DFT results

NH4Se2Br3 in P-1 was studied in r2SCAN+D4, where its density equals 3.35 g/cm^3 and its energy relative to competing phases equals 33 meV atom⁻¹.
Within DFT-r2SCAN, SrCr2O4 in Fd-3m is found to have a maximum on-site magnetic moment of 2.50 Bohr magnetons, a volume magnetization μ0M of 0.80 T and an energetic preference for ferromagnetism over the lowest-lying alternative ordering of 3.8 meV per magnetic atom.
Al₃Ni in #63 was studied in DFT-PBE, where its net spin moment equals 0.00 μB per atom.
ScSi3 in Pm-3m was studied in DFT-PBE, where its enthalpy of formation equals -0.20 eV per atom.
SnNiNa in #63 was studied in DFT-r2SCAN, where its calculated bandgap energy equals 0.00 eV.
Ag₂BaSb₄ in #70 was studied in DFT-r2SCAN, where its average volume per atom equals 32.1 A^3/atom.
Sm₂O₂Se in #164 was studied in DFT-r2SCAN, where its density equals 7.31 g/cm^3 and its energy relative to competing phases equals -114 meV atom⁻¹.
Nb₂BaCsS₆ in #164 was studied in DFT-HSE06, where its calculated bandgap energy equals 0.44 eV.
Fe₂OF₄ in #38 was studied in r2SCAN+U, where its net spin moment equals 0.00 μB per atom.
In₂BaTe₄ in #125 was studied in DFT-r2SCAN, where its average volume per atom equals 38.7 A^3/atom.
Within DFT-HSE06, Mn₄KAs₃ in #123 is found to have a calculated bandgap energy of 1.21 eV.
Within DFT-PBE, CdLaCsTe₃ in #63 is found to have an average volume per atom of 41.9 A^3/atom. Experiment gives it a volume of 39.28 Å³/atom (293 K, diffraction).
NaMnO₄H₄ in #2 was studied in r2SCAN+rVV10, where its maximum on-site magnetic moment equals 3.28 Bohr magnetons, its volume magnetization μ0M equals 0.00 T and its energetic preference for ferromagnetism over the lowest-lying alternative ordering equals -4 meV per magnetic atom.
Within DFT-r2SCAN, BeIr₄Fe₃ in #164 is found to have a density of 15.35 g/cm^3, an energy relative to competing phases of 27 meV atom⁻¹, a cohesive energy of the solid of 6.05 eV per atom and a density of states at the Fermi energy of 0.28 per eV per atom.
Within DFT-HSE06, CrMg₃S₄ in #140 is found to have a calculated bandgap energy of 2.11 eV.
Within RPBE, LiCa2Tl in Fm-3m (compare: elements) is found to have a volume calculated with the RPBE functional of 30.38 A^3/atom and a RPBE formation energy of -0.261 eV per atom.